{"compound": "rock-salt scandium monosulfide", "space_group": "Fm-3m", "method": "DFT (LDA)", "bulk modulus B_0 [GPa]": 119}
{"compound": "WPt", "space_group": "Pmma", "system": "-3% biaxial strain in the (100) plane", "method": "EAM (force field)", "strain energy per atom [meV atom⁻¹]": 29.94, "average in-plane normal stress (+ tensile, − compressive) [GPa]": -10.37}
{"compound": "Au2CuSn3", "space_group": "R-3c", "method": "SevenNet-0 (machine-learned potential)", "enthalpy of formation [eV per atom]": -0.13}
{"compound": "Ge3MoSi5W3", "space_group": "P4mm", "system": "-1.2% biaxial strain parallel to (001)", "method": "WC", "near-Fermi-level density of states (DOS, window half-width ≈ 0.4 eV) [states/eV per atom]": 0.177}
{"compound": "CHfNTi", "space_group": "P4/mmm", "method": "optB88-vdW", "near-Fermi-level density of states (DOS, window half-width ≈ 0.2 eV) [states/eV per atom]": 0.313, "Fermi velocity averaged over the Fermi surface [10⁵ m/s]": 6.384, "G_H [GPa]": 197.2, "Young's modulus (Voigt–Reuss–Hill average) [GPa]": 472.2, "elastic stiffness constant C11 [GPa]": 491.1, "elastic stiffness constant C12 [GPa]": 143.1}
{"compound": "Au2GaInO4", "space_group": "C2/m", "method": "HSEsol", "computed E_g^dir [eV]": 1.167}
{"compound": "MoWS4", "system": "sheet", "method": "PW91", "computed E_g^dir [eV]": 1.709}
{"compound": "NbNi2Zr", "space_group": "Pm", "method": "DFT-PBEsol", "enthalpy of formation [eV per atom]": -0.28}
{"compound": "SnSiO4", "space_group": "Pmmm", "method": "DFT-r2SCAN", "longest Si–X distance (X = first-shell neighbor) [Å]": 2.002}
{"compound": "CoFe", "space_group": "P21/m", "method": "DFT (LDA)", "remark": "doubtful: it includes the strain energy of another functional's geometry", "enthalpy of formation [eV per atom]": 0.08}
{"compound": "Ge2SSe", "space_group": "P21/m", "system": "+1.2% biaxial strain parallel to (001)", "measured": "unstrained Ge2SSe (alloy, Pnma): band gap 1.38 eV (polarised absorption and photoreflectance)", "method": "GW (G0W0 from PBE)", "computed band gap [eV]": 1.47}
{"compound": "Mg2N4SiSn", "space_group": "Aem2", "method": "SCAN", "average electron effective mass [m0]": 0.26}
{"compound": "HfTiNbN3", "space_group": "P-3m1", "system": "+1.5% uniaxial strain along [0001]", "method": "DFT-r2SCAN", "average Poisson strain [%]": -0.507}
{"compound": "Ga3AlS6", "space_group": "R3", "method": "MACE-MPA-0 (machine-learned potential)", "elastic stiffness constant C44 [GPa]": 15.17, "Poisson's ratio (Voigt–Reuss–Hill average)": 0.379, "longitudinal wave speed c_L in a polycrystal [km/s]": 5.572, "polycrystalline transverse sound velocity [km/s]": 2.463, "Debye temperature from elastic constants [K]": 312.7}
{"compound": "GeSSb2Te3", "system": "2D slab", "method": "LAK", "remark": "doubtful", "ionisation energy [eV]": 5.03}
{"compound": "Co2V2Zr", "space_group": "I4/mmm", "method": "DFT-PBEsol", "enthalpy of formation [eV per atom]": 0.04}
{"compound": "LaFe3Sn2", "space_group": "P6/mmm", "method": "PET-OMat-S (machine-learned potential)", "enthalpy of formation [eV per atom]": -0.04}
{"compound": "Fe3Ni2", "space_group": "Fmmm", "method": "DFT-PBEsol", "cell parameter a [Å]": 3.043, "unit-cell parameter b [Å]": 3.758, "cell length c [Å]": 18.91, "density [g/cm^3]": 8.752, "average distance from each atom to its closest neighbor [Å]": 2.400, "minimum first-shell distance around Fe [Å]": 2.399}
{"compound": "Pd2Si (palladium silicide)", "space_group": "Fm-3m", "method": "SevenNet-0 (machine-learned potential)", "remark": "without LO-TO splitting", "ω_max(Γ) [1/cm]": 270}
{"compound": "N2TaV", "space_group": "P-6", "method": "DFT-r2SCAN", "remark": "doubtful", "near-Fermi-level density of states (DOS, window half-width ≈ 0.4 eV) [states/eV per atom]": 0.274}
{"compound": "Na2NbO6Ta", "space_group": "Pmm2", "system": "at 3 GPa", "method": "LAK", "computed E_g^dir [eV]": 2.775}
{"compound": "TiSnS4", "space_group": "P-3m1", "system": "-1.2% biaxial strain in the (0001) plane", "method": "PBE+D3(BJ)", "computed band gap [eV]": 0.24}
{"compound": "Ba2SnZrO6", "space_group": "P4/mmm", "method": "DFT-r2SCAN", "enthalpy of formation [eV per atom]": -3.04}
{"compound": "Co2FeNi2Ru", "space_group": "Pm", "method": "DFT-PBE", "cell parameter a [Å]": 4.405, "unit-cell parameter b [Å]": 2.538, "cell length c [Å]": 6.216, "density [g/cm^3]": 9.372, "average distance from each atom to its closest neighbor [Å]": 2.507, "conventional-cell β [degrees]": 90.02}